{"compound": "SnSi7", "space_group": "P-43m, No. 215", "method": "GFN1-xTB (tight binding)", "remark": "without LO-TO splitting", "highest-frequency Γ mode without LO–TO splitting [cm⁻¹]": 437}
{"compound": "B2 TiRu", "space_group": "Pm-3m", "method": "DFT-PBEsol", "V/N [Å³ per atom]": 14, "experiment": "volume = 14.47 Å³/atom (diffraction)"}